Simulation summary

[RPBE] TmPO4 in I41/amd: highest vibrational frequency at Γ including longitudinal-transverse optical splitting = 1124 cm^-1
[BLYP] delafossite copper indium oxide: cell length a = 3.409 Å, unit cell dimension c = 17.603 Å [measured: a = 3.292, c = 17.388 Å (diffraction)]
[BLYP] scandium orthoaluminate perovskite: mean atomic volume = 10 A^3/atom [measured: volume = 9.30 Å³/atom (293 K, diffraction)]
[r2SCAN+D4] defect chalcopyrite zinc selenogallate: cell length a = 5.535 Å, unit cell dimension c = 10.873 Å [measured: a = 5.496, c = 10.99 Å (defect chalcopyrite, 298 K, structure uncertain)]
[revPBE+D3, under hydrostatic pressure] scheelite-type barium tungsten oxide: B0 = 56 GPa [measured: bulk modulus = 52 GPa (scheelite, 300 K, powder x-ray diffraction under pressure)]
[optB88-vdW] hexagonal TiMn₂ in P6₃/mmc: spin moment of titanium = 0.00 Bohr magnetons, spin moment of manganese = 0.00 Bohr magnetons
[B3LYP] olivine-type beryllium aluminium oxide: polycrystalline shear modulus G = 156 GPa, E_iso = 382 GPa, ν (polycrystalline) = 0.221, C11 = 431 GPa, C12 = 124 GPa, C13 = 102 GPa [measured: shear modulus = 158.58 GPa (olivine, 298 K, Hill average from single-crystal constants, ultrasonic pulse), Young's modulus = 446 GPa, Poisson's ratio = 0.3]
[rev-vdW-DF2] rock-salt lithium chloride: E_f = -2.0 eV atom⁻¹ [measured: formation enthalpy = -408.4 kJ/mol (cubic, 298 K)]
[RPBE] double perovskite Ba₂CoWO₆: static dielectric constant ε0 = 38 [measured: Ba(Co0.5W0.5)O3 (alloy, Fm-3m): static permittivity = 19 (ceramic, microwave frequency)]
[vdW-DF-cx] ferroelectric LiNbO3 in R3c: E_f = -2.7 eV atom⁻¹ [measured: formation enthalpy = -2.774 eV/atom]
[r2SCAN0] hexagonal Zr₅Ge₃ in P6₃/mcm: cell length a = 8.062 Å, unit cell dimension c = 5.575 Å [measured: a = 8.01 Å (D8_8)]
[RPBE] cubic aluminium nitride (AlN) in F4̄3m (remark: without LO-TO splitting): maximum zone-center phonon frequency (no LO-TO splitting) = 623 cm^-1 [measured: AlN (F-43m): highest zone-centre phonon = 646 cm⁻¹ (film, infrared spectroscopic ellipsometry)]
[LDA] MnI2 in P-3m1: E_f = -0.2 eV atom⁻¹ [measured: formation enthalpy = -0.8568 eV/atom (298 K)]
[HSE06] zinc-blende gallium monophosphide in F4̄3m: mean atomic volume = 20 A^3/atom [measured: volume = 20.24 Å³/atom (diffraction)]
[r2SCAN+D3] triclinic iron(II) pyroborate (Fe₂B₂O₅) in P1̄ (remark: D3 may have made this false): E_f = -2.0 eV atom⁻¹
[revPBE+D3] LiNiPO4 in Pnma (remark: D3 may have made this false): E_f = -1.8 eV atom⁻¹
[G0W0 and the Bethe-Salpeter equation, for the lowest exciton, which may be dark or indirect] zero-dimensional perovskite tetracesium lead hexabromide, based on the r²SCAN-rVV10 crystal structure: theoretical optical bandgap = 5.04 eV [measured: optical gap = 3.94 eV (single crystal, 295 K, optical absorption)]
[BLYP] monoclinic Ag₂MoI₄O₁₄ in C2/c: mean atomic volume = 17 A^3/atom [measured: volume = 14.80 Å³/atom (293 K, diffraction)]
[r²SCAN] ferroelectric sodium nitrite (remark: the highest of several in any direction): LO phonon frequency at Γ = 1382 cm^-1
[HSE06] alpha-Li2IrO3 in C2/m (remark: without LO-TO splitting): maximum zone-center phonon frequency (no LO-TO splitting) = 626 cm^-1 [measured: highest zone-centre phonon = 640 cm⁻¹ (powder, micro-Raman)]
[PBE0] L21 Ni₂MnGa: mean atomic volume = 13 A^3/atom
[PBE] Heusler Ni₂TiGa: E_f = -0.5 eV atom⁻¹ [measured: formation enthalpy = -170 kJ/mol (give or take 0.023, by high-temperature direct reaction calorimetry)]
[B3LYP] ErPO4 in I41/amd (remark: the highest polar mode's): zone-center TO phonon frequency = 1051 cm^-1
[revPBE+D3] cubic barium difluoride in Fm3̄m: highest vibrational frequency at Γ including longitudinal-transverse optical splitting = 324 cm^-1, LO phonon frequency at Γ = 324 cm^-1 [measured: zone-centre LO phonon = 338 cm⁻¹ (fluorite, F1u mode, infrared)]